crystal	symmetry	case	theory	remark	result	measured
ZrTaSb	I4/mmm	-	r2SCAN	-	elastic shear modulus 47 GPa; modulus of elasticity 128 GPa	-
Ba₃Cu₄Sb₄	C2/m	-	r2SCAN	-	volume per atom 26.8 A^3/atom	-
SrHfO3	Pnma	-	HSE06	-	a-axis lattice thermal conductivity at 300 K (BTE, HSE06) 4.48 W/(m K); HSE06 phonon thermal conductivity in the b direction at 300 K from Boltzmann transport theory 4.45 W/(m K); lattice thermal cond. κ_latt ∥ c (T = 300 K, HSE06, Boltzmann eq.) 4.33 W/(m K); phonon mean free path at 50% cumulative lattice thermal conductivity at 300 K (BTE, HSE06) 16.3 nm; direction-averaged LTC in the isotopically pure limit at 300 K (phonon BTE at the HSE06 level) 4.44 W/(m K); HSE06-BTE ratio of four-phonon to total scattering for heat-conducting modes at T = 300 K 10.5 %	thermal conductivity = 5.2 W/(m K) (at 300 K), thermal conductivity = 5.2 W/(m K) (perovskite, polycrystal, 298 K)
MgMn₂Sb₂	P3̄m1	(101̄0) slab	r2SCAN	-	specific surface energy 0.67 J m-2	-
Li₄NH	I4₁/a	wavelength: 589	HSE06 with independent particles	-	α_HSE06(589 nm) 0 per μm; HSE06 high-frequency dielectric constant in the independent-particle approximation 4.12; Abbe number from the HSE06 band structure 10.3	-
In₂AlN₃	Cmc2₁	-	HSEsol	without LO-TO splitting	highest phonon wavenumber at q = 0 (without LO–TO splitting) 709 cm-1	-
RhBr₃	P6₃/mcm	(101̄0) slab	r2SCAN+U+rVV10	-	specific surface energy 0.13 J m-2	-
PdSeS	P2₁2₁2₁	-	r2SCAN's bands fitted to HSE06's (with spin-orbit coupling)	-	HSE06+SOC band gap of the bands used 0.83 eV	-
LuWO₄	P2/c	-	HSE06	-	maximum local magnetic moment 0.37 Bohr magnetons; magnetisation μ_0M 0.00 T; energy by which FM order is favored over the best competing order -7 meV per magnetic atom	-
Mo₂O₄(P₂O₇)	Pnma	-	r2SCAN+U	-	mass density 3.36 g/cm^3; formation energy with respect to competing phases 19 meV per atom	-
Tl2GeS3	P-1	-	a photodiode's simulation (drift-diffusion, with HSE06's gap and AMSET on r2SCAN's bands)	-	photodiode 3 dB bandwidth 1.31 GHz; bandwidth × quantum efficiency 1.31 GHz; photocurrent density at saturation 152.3 A/cm²; QE (λ = 355 nm) 100 %	-
Sc₅MoN₆	C2/m	-	r2SCAN	-	incompressibility 222 GPa	-
GaS₂	P1̄	-	r2SCAN+D4	-	elastic shear modulus 15 GPa; modulus of elasticity 38 GPa	-
TiTaSi	Fmmm	-	r2SCAN, for the best-conducting or the mean polarisation	above a zero of ε1 at 1.35 eV that is too damped to count	lowest plasmon energy (best-conducting or mean polarization) 19.67 eV	-
FePt₅Ga₂	Cmmm	-	r2SCAN	-	maximum local magnetic moment 3.35 Bohr magnetons; magnetisation μ_0M 0.00 T; unsigned degree of spin polarisation at E_F 0.00 %; energy by which FM order is favored over the best competing order -7 meV per magnetic atom	-
AlGeTe	R3̄m	-	r2SCAN with the gap of HSE06, with independent particles	-	Im(ñ) of the film at 365 nm 1.03; thin-film refractive index (n) at λ = 365 nm 3.88	-
SnTe	Cmcm	-	HSE06	-	calculated energy band gap 0.21 eV	SnTe (phase not stated): band gap = 0.3 eV (8e+20 carriers per cm³, 4.2 K, p-type, tunnelling)
Ti8C5	R-3m	-	phonons alone in r2SCAN, at 300 K	-	electron λ_mfp (300 K, r2SCAN, any SOC correction applied) 9.5 nm; resistivity due to electron-phonon scattering at 300 K 43.50 uOhm cm	-
CaMgAl₄	F4̄3m	-	r2SCAN with the coupling to phonons	-	γ (r2SCAN) 9.17 mJ/(mol K²)	-
Sc₂MgSi₂	P4/mbm	(211) slab	r2SCAN	-	vacuum work function 3.83 eV	-
Ca₅VO₆	C2/m	-	r2SCAN	-	volume per atom 13.0 A^3/atom	-
ZnMnTeO₆	P4₂nm	-	r2SCAN+U	-	volume per atom 10.4 A^3/atom	-
Mg₆Se₅S	C2/m	-	Boltzmann equation in r2SCAN	-	max-to-min anisotropy ratio of the phonon thermal conductivity at 300 K from r²SCAN BTE calculations 1.31; κ_lat along the lowest-conductivity axis (T = 300 K, BTE, r²SCAN) 4.15 W/(m K); ⟨Γ/ω⟩ (phonon BTE, r2SCAN, 300 K) 3.20 %; directionally averaged lattice thermal conductivity κ_L at 300 K from the r2SCAN phonon BTE 4.78 W/(m K)	-
Mg₂HgZnSe₄	I4̄2m	-	HSE06	-	calculated E_g (direct) 2.13 eV	-